HSE06@PBE run on AlB5P6 [Amm2] finished: computed band-gap energy = 0.94 eV
PBE run on MoHfP2 [P-3m1] finished: formation enthalpy = -0.85 eV per atom
PBE run on YCBr, sheet finished: work function φ = 4.56 eV
r2SCAN run on HfZrO4 [P-4m2] finished: mean atomic volume = 11.1 Å³ per atom
PBEsol run on orthorhombic Al3 N7 Sc4 [Immm], (001) in-plane biaxial strain of +2.4% finished: a = 3.095 angstrom, cell length b = 4.471 angstrom, lattice parameter c = 21.04 angstrom, mass per unit volume = 4.093 g/cm3, average nearest-neighbour interatomic distance = 2.132 angstrom, shortest bond length from Al to its first coordination sphere = 2.055 angstrom
PBE run on inverse Heusler Mn₂CoSi [F4̄3m] (remark: doubtful) finished: N(E) within ~0.2 eV of E_F = 0.753 states/eV per atom, avg. Fermi velocity v_F = 1.369 10⁵ m/s, spin polarization near the Fermi level = 99.46 %, maximum spin magnetic moment on a single atom = 2.619 μ_B
r2SCAN+rVV10 run on monoclinic Mo1 Re1 Te4 [C2/m] finished: N(E) within ~0.4 eV of E_F = 0.358 states/eV per atom
r2SCAN run on cubic Co1 Fe7 [Im3̄m] finished: magnetic moment per atom = 2.52 Bohr magnetons per atom
PBE0 run on Sb4SSe3I4 [Pm] finished: computed band-gap energy = 2.54 eV
PBE+D3(BJ) run on trigonal Mo2 Re1 S8 W1 [P3m1] finished: N(E) within ~0.4 eV of E_F = 0.254 states/eV per atom, spin polarization near the Fermi level = 11.08 %, maximum spin magnetic moment on a single atom = 0.246 μ_B
PBEsol run on cubic Cu1 Ta1 [Pm3̄m] (remark: without LO-TO splitting) finished: highest Γ-point phonon frequency = 150 cm-1
MACE-MPA-0 (machine-learned potential) run on rhombohedral C4 Nb1 Ti3 [R3̄m] finished: frequency of the lowest Γ-point optical mode (negative values denote imaginary frequencies) = 146.6 cm-1
GLLB-SC run on orthorhombic Hf1 O8 Si2 Sn1 [Imm2] finished: computed min. direct gap = 5.606 eV
LDA run on rock-salt SnS [Fm-3m] finished: mass per unit volume = 5.436 g/cm3, average nearest-neighbour interatomic distance = 2.845 angstrom, a = 5.690 angstrom, ⟨d⟩ from the S site to its 6 NNs = 2.845 angstrom [observed: a = 5.8 Å (diffraction); SnS (orthorhombic, Pnma): density 5.08 g/cm³]
PBEsol run on rhombohedral Al1 O3 Y1 [R3m] finished: low-frequency dielectric constant = 12.5 [observed: Al1 O3 Y1 (Pnma): static permittivity 16 (298 K)]
PBE+U run on cubic Mn3 O12 Tl1 V4 [Im3̄] finished: formation enthalpy = -2.14 eV per atom
r2SCAN run on monoclinic Nb2 O10 P1 V1 [Pm] finished: mass per unit volume = 3.718 g/cm3, average nearest-neighbour interatomic distance = 1.749 angstrom, a = 4.863 angstrom, cell length b = 3.361 angstrom, lattice parameter c = 11.80 angstrom, lattice parameter β (conventional cell) = 97.92 degrees
r2SCAN run on K2PtCl6-type Rb₂WCl₆ finished: N(E) within ~0.2 eV of E_F = 1.253 states/eV per atom, VRH shear modulus G = 7.82 GPa, VRH Young's modulus = 20.09 GPa, elastic stiffness c11 = 22.43 GPa, elastic stiffness c12 = 11.99 GPa, elastic stiffness c44 = 10.27 GPa
SevenNet-l3i5 (machine-learned potential) run on SnGeS3Se [P1], +3% biaxial strain in the (001) plane finished: mean atomic volume = 30.3 Å³ per atom
PBE run on Ge2SiN4 [Cc], -4.5% biaxial strain in the (010) plane (remark: doubtful) finished: reciprocal of the direction-averaged inverse hole effective mass = 1.161 m_0
r2SCAN run on cubic Co1 F6 Ti1 [Fm3̄m] (remark: not the ground state) finished: mean atomic volume = 14.4 Å³ per atom
MACE-MPA-0 (machine-learned potential) run on trigonal Ge4 Si1 Sn1 [P3m1], (112̄0) in-plane biaxial strain of -1.5% finished: energy relative to the unstrained structure = 4.322 meV per atom, mean in-plane normal stress in the tension-positive convention = -1.906 GPa
PBEsol run on rhombohedral Ga1 O4 Tl1 Zn1 [R3m], at a pressure of 4.5 GPa finished: mean atomic volume = 11.9 Å³ per atom
PET-OMAD-S (machine-learned potential) run on tetragonal As2 La1 Rh2 [P4/nmm], (001) in-plane biaxial strain of -1.5% finished: energy relative to the unstrained structure = 4.510 meV per atom, mean in-plane normal stress in the tension-positive convention = -2.486 GPa
LDA run on NbC [Fm-3m], on the lattice of HfC finished: computed band-gap energy = 0.00 eV [observed: unstrained NbC (NaCl type, Fm-3m): band gap 0 eV (a metal, no gap)]
PET-MAD-S 1.6 (machine-learned potential) run on trigonal Al3 As2 Sb1 [P3m1], +1.5% [0001] uniaxial strain, lateral dimensions fixed finished: energy relative to the unstrained structure = 2.198 meV per atom, σ_uniaxial (tensile > 0) = 1.858 GPa
r2SCAN run on La3AgSiS7 [P63], -1.5% uniaxial strain along [0001] finished: a = 10.53 angstrom, lattice parameter c = 5.732 angstrom, mass per unit volume = 4.686 g/cm3, average nearest-neighbour interatomic distance = 2.428 angstrom, shortest bond length from S to its first coordination sphere = 2.093 angstrom, longest S–neighbour distance in the first coordination sphere = 2.448 angstrom [observed: unstrained La3AgSiS7 (hexagonal, P63): a = 10.421 Å]
GW (G0W0 from PBE) run on Li6PBi [P-6m2], -0.75% biaxial strain in the (0001) plane finished: computed min. direct gap = 1.804 eV
PBEsol run on beta-quartz SiO₂ finished: mean atomic volume = 13.8 Å³ per atom [observed: volume 13.23 Å³/atom (diffraction)]
LDA run on orthorhombic Ag3 Cu2 Ni1 Sn2 [Amm2], (010) in-plane biaxial strain of -2.25% finished: N(E) within ~0.2 eV of E_F = 0.399 states/eV per atom
HSE06@PBE run on willemite-II Si₃N₄, +2.4% [111] uniaxial strain, lateral dimensions fixed finished: computed band-gap energy = 5.33 eV [observed: unstrained Si3N4 (amorphous): band gap 5.0 eV (stoichiometric)]
PBEsol run on Cu2AsBr [P3m1] finished: mean atomic volume = 19.7 Å³ per atom